First-principles data

SevenNet-0 (machine-learned potential) run on K2TaNbS6 (Fm-3m) finished: bulk modulus = 67 GPa
PET-OMAD-S+D3(BJ) (machine-learned potential) run on Sn3SiS2Se6 (P-3m1) finished: bulk modulus = 46 GPa
PET-OMat-S (machine-learned potential) run on FeTaO2S2 (P2/m, no. 10) finished: bulk modulus = 111 GPa
GGA-PBE run on Hg4SSe2Te (P3m1, no. 156), fixed Cd4SSe2Te cell finished: bulk modulus = 47 GPa
SevenNet-0+D3(BJ) (machine-learned potential) run on In2GaAlO6 (P-6m2, no. 187) finished: bulk modulus = 182 GPa
GGA-PBEsol run on NaCl-type HgS finished: bulk modulus = 82 GPa [measured: HgS (cinnabar, P3121): bulk modulus 19.4 GPa (diamond-anvil powder XRD)]
PET-MAD-S 1.6 (machine-learned potential) run on BAlP2 (P3m1, no. 156) finished: bulk modulus = 96 GPa
optB88-vdW run on half-Heusler HfPdSn finished: bulk modulus = 120 GPa
PET-OMat-S (machine-learned potential) run on C15 ThRu2 finished: bulk modulus = 163 GPa
PET-MAD-S 1.6 (machine-learned potential) run on V4C3Si (P6_3/mmc, no. 194) finished: bulk modulus = 216 GPa
PET-MAD-S 1.6 (machine-learned potential) run on Li3Al2Bi2 (C2/m, no. 12) finished: bulk modulus = 27 GPa
GGA-PBEsol run on Pb3SnO (Pm-3m, no. 221) finished: bulk modulus = 61 GPa
GGA-PBE run on Cd2SSe (P3m1, no. 156), fixed Hg2SSe cell finished: bulk modulus = 42 GPa
GGA-PBEsol run on C40 CrSi2 finished: bulk modulus = 211 GPa [measured: bulk modulus 172 GPa (single crystal)]
PET-OMAD-S (machine-learned potential) run on Ga2PAs (P3m1, no. 156) finished: bulk modulus = 70 GPa
r²SCAN run on Al2AsSb (P-4m2, no. 115) finished: bulk modulus = 65 GPa
r²SCAN run on AlLa (Pm-3m) finished: bulk modulus = 51 GPa
GGA-PBEsol run on cubic perovskite SrTaO3 (Pm-3m, no. 221) finished: bulk modulus = 200 GPa
GFN1-xTB (tight binding) run on 3R-MoS2 (remark: doubtful: it relaxed to a cell whose proportions differ from the given one's by over 8%) finished: bulk modulus = 53 GPa [measured: bulk modulus 49 GPa (3-layer polytype, powder, 300 K, synchrotron X-ray diffraction)]
AM05 run on rock salt TiC finished: bulk modulus = 269 GPa [measured: bulk modulus 240 GPa]
PET-OMAD-S (machine-learned potential) run on SnCd2Se3 (I4/mmm) finished: bulk modulus = 64 GPa
rigid-ion Morse (force field) run on SnGe2SiO8 (Cmm2, no. 35) finished: bulk modulus = 270 GPa
PET-OMat-S (machine-learned potential) run on Na4Fe4PAs3 (Pmm2, no. 25) finished: bulk modulus = 42 GPa
MACE-MPA-0 (machine-learned potential) run on PdCu3As2 (P-4m2, no. 115) finished: bulk modulus = 109 GPa